compound  space group  case  expt.  method  remark  result
Zr2GeS5Te  Cm  -  -  LDA  -  ΔE_f -1.05 eV per atom
SeO2  Aea2  -  SeO2 (P42/mbc): volume = 14.75 Å³/atom (286 K, diffraction)  r2SCAN+D3(BJ)  doubtful  cell volume per atom 16.1 Å3/atom
Na3TeF  Pm-3m  uniaxial strain ε = +1.2% along [111]  -  r2SCAN  without LO-TO splitting  highest phonon wavenumber at q = 0 (without LO–TO splitting) 239 cm-1
Ag2ScGaSSe3  P1  -  -  r2SCAN-L  doubtful  reciprocal of the direction-averaged inverse hole effective mass 1.144 mₑ